Simulation summary

tetragonal Ta2Sn (No. 139) was studied in DFT (r2SCAN), where its mean atomic volume equals 19.0 Å3/atom.

Within HISS, ScMnF5 (C2/c) is found to have a mean atomic volume of 14.3 Å3/atom.

Al3GaP4S12Se4 (P1) was studied in DFT (r2SCAN), where its mean atomic volume equals 23.7 Å3/atom.

Within DFT-PBEsol, trigonal NbWCo10 (No. 149) (at 3 GPa) is found to have a mean atomic volume of 11.0 Å3/atom.

Within DFT-PBEsol, Cd3Zn2S4Se (Imm2) is found to have a mean atomic volume of 18.8 Å3/atom.

Within DFT (r2SCAN), triclinic Ta5VRhNi (No. 1) (P1 order with 58% unlike pairs) is found to have a mean atomic volume of 16.0 Å3/atom.

rhombohedral Ag2SnCl6 (No. 148) was studied in r²SCAN+D3(BJ), where its mean atomic volume equals 24.0 Å3/atom.

orthorhombic C4H6I2N2Zn (No. 63) (at 2 GPa) was studied in rVV10, where its mean atomic volume equals 14.7 Å3/atom. Measurements on C4H6I2N2Zn (Cmcm) at ambient pressure find a volume of 17.37 Å³/atom (220 K, diffraction).

tetragonal CaIn2Sb (No. 123) (at 3 GPa) was studied in r²SCAN+rVV10+SOC, where its mean atomic volume equals 24.8 Å3/atom.

tetragonal ScSb2O4Cl (No. 123) was studied in DFT-PBEsol, where its mean atomic volume equals 14.3 Å3/atom.

pyrite-type palladium diselenide was studied in PET-OMat-S (machine-learned potential), where its mean atomic volume equals 20.6 Å3/atom. Measurements on PdSe2 (Pbca) find a volume of 21.20 Å³/atom (diffraction).

rhombohedral Cr3GaHfSe8 (No. 160) (spins parallel) was studied in DFT-PBEsol, where its mean atomic volume equals 21.5 Å3/atom.

Within SevenNet-0 (machine-learned potential), monoclinic Co3Ag4Cu (No. 10) is found to have a mean atomic volume of 14.8 Å3/atom.

hexagonal TiWInC (No. 186) was studied in SevenNet-0 (machine-learned potential), where its mean atomic volume equals 14.9 Å3/atom.

rhombohedral Mg4GaPb (No. 166) was studied in DFT (r2SCAN), where its mean atomic volume equals 24.4 Å3/atom.

hexagonal ZrPdSi (No. 186) was studied in MS0, where its mean atomic volume equals 16.9 Å3/atom.

tetragonal TaCo3 (No. 139) was studied in DFT-PBEsol, where its mean atomic volume equals 11.6 Å3/atom. Experimentally, TaCo3 (Pm-3m) has a volume of 12.36 Å³/atom (diffraction).

Within DFT (r2SCAN), orthorhombic CrRuP (No. 62) is found to have a mean atomic volume of 13.4 Å3/atom.

Within DFT-PBEsol, monoclinic Pb2SnZnS4 (No. 6) (at 2 GPa) is found to have a mean atomic volume of 25.1 Å3/atom.

Within MACE-MPA-0 (machine-learned potential), Mn5In (Cmmm) (+1% uniaxial strain along [010]) is found to have a mean atomic volume of 13.1 Å3/atom.

Within HISS, orthorhombic TiRhPtCu (No. 47) (at 4.5 GPa) is found to have a mean atomic volume of 13.4 Å3/atom.

Within PET-MAD-S 1.6+D3(BJ) (machine-learned potential), trigonal HgMg3S3Te (No. 156) is found to have a mean atomic volume of 25.6 Å3/atom.

orthorhombic Ta2TiMoSi4 (No. 25) (+1% uniaxial strain along [010]) was studied in DFT (r2SCAN), where its mean atomic volume equals 15.3 Å3/atom.

C8H20Cu2I2N4S4 (P-1) (-0.75% biaxial strain in the (010) plane) was studied in HSE06+D3, where its mean atomic volume equals 12.3 Å3/atom. Experiment gives unstrained C8H20Cu2I2N4S4 (P-1) a volume of 12.75 Å³/atom (296 K, diffraction).

orthorhombic carbon ditelluride (CTe2) (No. 60) was studied in r²SCAN+D3(BJ), where its mean atomic volume equals 34.9 Å3/atom.

Within r²SCAN+D4, monoclinic C5H5ClIN (No. 11) is found to have a mean atomic volume of 14.1 Å3/atom. Experiment gives it a volume of 14.63 Å³/atom (295 K, diffraction).

Within DFT-PBEsol, trigonal NiAgPd2Au2 (No. 156) is found to have a mean atomic volume of 15.1 Å3/atom.

rhombohedral CaRhF6 (No. 166) was studied in SevenNet-0 (machine-learned potential), where its mean atomic volume equals 12.7 Å3/atom.

Within SevenNet-0 (machine-learned potential), ScTiRu6B (P4/nmm) is found to have a mean atomic volume of 14.2 Å3/atom.

monoclinic C10H8N2S2 (No. 14) (at 3 GPa) was studied in rVV10, where its mean atomic volume equals 9.2 Å3/atom. Measurements on C10H8N2S2 (P21/c) at ambient pressure find a volume of 10.94 Å³/atom (153 K, diffraction).

Within MEAM (force field), tetragonal Co4Cu3 (No. 139) (-2% uniaxial strain along [100]) is found to have a mean atomic volume of 11.4 Å3/atom.

orthorhombic barium metaniobate (BaNb2O6) (No. 51) (+0.8% biaxial strain in the (010) plane) was studied in DFT (r2SCAN), where its mean atomic volume equals 14.3 Å3/atom. As measured, unstrained BaNb2O6 (P21/c) has a volume of 13.86 Å³/atom (diffraction).